First-principles data

compound	space group	system	theory	remark	highest zone-center phonon [cm-1]	experiment
SnPb3Ge4	P3m1	-	PET-MAD-S 1.6 (machine-learned potential)	without LO-TO splitting	242	-
Li$_2$Zn	No. 191	-	DFT (PBE)	without LO-TO splitting	382	-
VHf$_2$NbO$_8$	No. 82	-	PET-OMat-S (machine-learned potential)	without LO-TO splitting	761	-
ordered Hf$_{0.5}$Zr$_{0.5}$O$_2$	No. 7	-1.6% biaxial strain in the (001) plane	PET-OMAD-S (machine-learned potential)	without LO-TO splitting	729	-
wurtzite indium nitride	No. 186	-1% biaxial strain in the (11-20) plane	SevenNet-l3i5+D3(BJ) (machine-learned potential)	without LO-TO splitting	574	InN (F-43m): highest zone-centre phonon = 457 cm⁻¹ (film, Raman scattering)
CaAl$_2$HfO$_6$	No. 155	-	MACE-MPA-0 (machine-learned potential)	without LO-TO splitting	777	-
L10 PdFe	No. 123	-	DFT (PBEsol)	without LO-TO splitting	250	-
CdCl2-type NiCl2	R-3m	at 4.5 GPa	PET-OMat-S+D3(BJ) (machine-learned potential)	without LO-TO splitting	298	-
CdPbSSe	No. 25	-	PET-MAD-S 1.6 (machine-learned potential)	without LO-TO splitting	229	-
InGaSb2	P3m1	at 1 GPa	DFT (PBE)	without LO-TO splitting	200	-
rock-salt sodium fluoride	-	-2% biaxial strain in the (111) plane	DFT (PBE)	without LO-TO splitting	248	unstrained NaF (Fm-3m): highest zone-centre phonon = 250.5 cm⁻¹
ordered GaP$_{0.25}$As$_{0.5}$Sb$_{0.25}$	No. 6	-	PET-OMat-S (machine-learned potential)	without LO-TO splitting	321	-
cubic silicon nitride	-	-	DFT (PBE)	without LO-TO splitting	936	Si3N4 (beta, P63/m): highest zone-centre phonon = 1045 cm⁻¹ (ceramic, 300 K, micro-Raman)
Sn2CGe	P-4m2	at 2 GPa	DFT (PBEsol)	without LO-TO splitting	488	-
ReSeTe	-	nanosheet	SevenNet-l3i5 (machine-learned potential)	without LO-TO splitting	261	-
GaAl$_2$SbAs$_2$	No. 119	-	DFT (PBE)	without LO-TO splitting	356	-